Calculated properties

[DFT (LDA)] NaCaB₅O₆(OH)₆·5H₂O [P-1, #2]: isotropic shear modulus = 27.4 GPa, isotropic Young's modulus = 71.0 GPa, isotropic Poisson's ratio = 0.297, elastic constant C11 = 111 GPa, elastic constant C12 = 31.7 GPa, elastic constant C13 = 34.9 GPa
[r²SCAN+D3] β-GaS [P6₃/mmc, #194]: isotropic shear modulus = 22.7 GPa, isotropic Young's modulus = 56.3 GPa, isotropic Poisson's ratio = 0.240, elastic constant C11 = 124 GPa, elastic constant C12 = 32.1 GPa, elastic constant C13 = 9.6 GPa; vs experiment: C11 157 GPa (β, single crystal, Brillouin scattering), C12 33 GPa, C13 14.3 GPa (single crystal)
[optB88-vdW] intermetallic CeAl₂ [Fd-3m, #227]: isotropic shear modulus = 44.1 GPa, isotropic Young's modulus = 109 GPa, isotropic Poisson's ratio = 0.239, elastic constant C11 = 143 GPa, elastic constant C12 = 33.4 GPa, elastic constant C13 = 33.4 GPa; vs experiment: Poisson's ratio 0.168
[revTPSS] alpha-CsCl [Pm-3m, #221]: isotropic shear modulus = 9.67 GPa, isotropic Young's modulus = 23.9 GPa, isotropic Poisson's ratio = 0.236, elastic constant C11 = 33.6 GPa, elastic constant C12 = 5.9 GPa, elastic constant C13 = 5.9 GPa; vs experiment: shear modulus 10.1 GPa, Young's modulus 25 GPa (cubic, 293 K, polycrystal average from single-crystal data), Poisson's ratio 0.265 (CsCl type, 286 K, Hill average from single-crystal constants, ultrasonic pulse), C11 36.44 GPa (single crystal, 298 K), C12 9.2 GPa (single crystal, 293 K, ultrasonic)
[rVV10] khatyrkite (CuAl₂): isotropic shear modulus = 36.9 GPa, isotropic Young's modulus = 98.2 GPa, isotropic Poisson's ratio = 0.332, elastic constant C11 = 168 GPa, elastic constant C12 = 67.7 GPa, elastic constant C13 = 55.0 GPa; vs experiment: shear modulus 41.4 GPa (4.2 K, ultrasonic pulse-echo), Young's modulus 109.9 GPa (theta phase, 4.2 K, pulse-echo-overlap ultrasound), Poisson's ratio 0.34 (4.2 K, ultrasonic pulse-echo)
[r²SCAN+rVV10] CaCu5-type LaNi₅: isotropic shear modulus = 65.1 GPa, isotropic Young's modulus = 171 GPa, isotropic Poisson's ratio = 0.313, elastic constant C11 = 224 GPa, elastic constant C12 = 118 GPa, elastic constant C13 = 100 GPa; vs experiment: shear modulus 62.34 GPa (polycrystal, 0 K, resonant ultrasound), Young's modulus 162.8 GPa (0 K, resonant ultrasound), Poisson's ratio 0.31 (ultrasound), C11 190 GPa (hexagonal), C12 96.9 GPa (hexagonal), C13 84.8 GPa (hexagonal)
[DFT-r2SCAN] CoF2 [P42/mnm]: isotropic shear modulus = 34.5 GPa, isotropic Young's modulus = 94.3 GPa, isotropic Poisson's ratio = 0.368, elastic constant C11 = 130 GPa, elastic constant C12 = 113 GPa, elastic constant C13 = 97.3 GPa; vs experiment: shear modulus 39.22 GPa (rutile, 298 K, Hill average from single-crystal elastic constants, resonance), Poisson's ratio 0.347 (rutile, 298 K, Hill average from single-crystal elastic constants, ultrasonic pulse)
[optB88-vdW] Ni: isotropic shear modulus = 92.0 GPa, isotropic Young's modulus = 240 GPa, isotropic Poisson's ratio = 0.302, elastic constant C11 = 281 GPa, elastic constant C12 = 163 GPa, elastic constant C13 = 163 GPa; vs experiment: shear modulus 80 GPa, Young's modulus 207 GPa, Poisson's ratio 0.31 (293 K), C11 251 GPa (fcc, single crystal), C12 155 GPa (single crystal, mean of published measurements)
[BLYP] pyrochlore Yb₂Ti₂O₇: isotropic shear modulus = 89.0 GPa, isotropic Young's modulus = 226 GPa, isotropic Poisson's ratio = 0.271, elastic constant C11 = 299 GPa, elastic constant C12 = 96.8 GPa, elastic constant C13 = 96.8 GPa
[DFT-PBEsol] NaCl-type CaTe: isotropic shear modulus = 25.4 GPa, isotropic Young's modulus = 63.0 GPa, isotropic Poisson's ratio = 0.240, elastic constant C11 = 93.5 GPa, elastic constant C12 = 13.8 GPa, elastic constant C13 = 13.8 GPa
[optB86b-vdW] modified-fluorite RuO₂: isotropic shear modulus = 154 GPa, isotropic Young's modulus = 394 GPa, isotropic Poisson's ratio = 0.279, elastic constant C11 = 481 GPa, elastic constant C12 = 205 GPa, elastic constant C13 = 205 GPa
[r²SCAN+rVV10] Al1 Li1 O6 Si2 [C2/c, #15]: isotropic shear modulus = 87.0 GPa, isotropic Young's modulus = 219 GPa, isotropic Poisson's ratio = 0.258, elastic constant C11 = 235 GPa, elastic constant C12 = 100 GPa, elastic constant C13 = 108 GPa; vs experiment: shear modulus 72 GPa (spodumene, single crystal, 298 K, isotropic aggregate value), Poisson's ratio 0.26 (spodumene, isotropic Voigt-Reuss-Hill average from single-crystal elastic constants); Al1 Li1 O6 Si2 (keatite type, P41212): Young's modulus 118 GPa (ceramic)
[revPBE] phenakite (Be₂SiO₄): isotropic shear modulus = 94.5 GPa, isotropic Young's modulus = 239 GPa, isotropic Poisson's ratio = 0.262, elastic constant C11 = 297 GPa, elastic constant C12 = 120 GPa, elastic constant C13 = 79.0 GPa; vs experiment: shear modulus 98.9 GPa (isotropic average of measured elastic constants), C11 341.9 GPa, C12 148 GPa, C13 136 GPa (phenacite, single crystal, 298 K)
[vdW-DF-cx] Cr2AlC MAX phase [P63/mmc]: isotropic shear modulus = 139 GPa, isotropic Young's modulus = 334 GPa, isotropic Poisson's ratio = 0.201, elastic constant C11 = 366 GPa, elastic constant C12 = 73.8 GPa, elastic constant C13 = 108 GPa; vs experiment: shear modulus 116 GPa (211 MAX phase), Young's modulus 282 GPa (polycrystal, parallel to compaction direction, sample density 4.94 g/cm3), Poisson's ratio 0.2
[DFT-PBE] Ni31Si12 [P321]: isotropic shear modulus = 67.0 GPa, isotropic Young's modulus = 181 GPa, isotropic Poisson's ratio = 0.349, elastic constant C11 = 301 GPa, elastic constant C12 = 164 GPa, elastic constant C13 = 144 GPa; vs experiment: Ni31Si12 (P321): Young's modulus 177 GPa (average in polycrystalline thin film)
[rVV10] Ta₂AlC MAX phase [P6₃/mmc, #194]: isotropic shear modulus = 120 GPa, isotropic Young's modulus = 298 GPa, isotropic Poisson's ratio = 0.243, elastic constant C11 = 330 GPa, elastic constant C12 = 119 GPa, elastic constant C13 = 129 GPa; vs experiment: shear modulus 121 GPa (211 MAX phase), Young's modulus 292 GPa (polycrystal, experiment), Poisson's ratio 0.2 (211 MAX phase)